Simulation summary

compound & space group & system & theory & remark & result & expt. \\
\hline
Nb11Os & Immm, #71 & - & r²SCAN+rVV10 & - & volume 17.4 Å³/atom & - \\
PbSiC & P-3m1 & - & DFT-HSE06 & - & formation energy 0.87 eV/atom & - \\
Cu7Ag & Fm-3m, #225 & - & DFT-HSE06 & - & formation energy 0.05 eV/atom & - \\
HgZn3S2Se2 & Pmm2, #25 & - & DFT (LDA) & - & hole mass (harmonic mean over directions) 0.190 m_e; shear modulus (Hill average) 27.18 GPa; Young's modulus (Hill average) 72.61 GPa; Poisson's ratio (Hill average) 0.336; longitudinal speed of sound in a polycrystal 4.302 km/s & - \\
NbTiAl & Imma, #74 & - & DFT-PBEsol & - & formation energy -0.16 eV/atom & - \\
Li2MgZnBi2 & P-4m2, #115 & constrained to the Li2MgZnSb2 lattice & BEEF-vdW & - & lowest optical phonon at the zone centre (negative if imaginary) -154.3 cm⁻¹ & - \\
CuIr2 & P-3m1 & - & DFT-HSE06 & - & lowest optical phonon at the zone centre (negative if imaginary) 113.0 cm⁻¹ & - \\
SnPb3Se2Te2 & Fmm2, #42 & - & PET-OMat-S (machine-learned potential) & - & volume 33.0 Å³/atom & - \\
AgHg2BS4 & I-4, #82 & - & TASK & doubtful & hole mass (harmonic mean over directions) 0.330 m_e & - \\
δ-Pd2Al3 & P-3m1 & - & DFT-PBEsol & - & formation energy -0.79 eV/atom & - \\
Ga4AlSb3As2 & Imm2, #44 & - & DFT-HSE06 & - & mean electron effective mass 0.05 m_e & - \\
LuAsO4 & I41/a & on the lattice of LuVO4 & DFT-PBEsol & without LO-TO splitting & highest zone-center phonon frequency 786 cm-1 & unstrained LuAsO4 (I41/amd): highest zone-centre phonon = 905 cm⁻¹ (polarised Raman) \\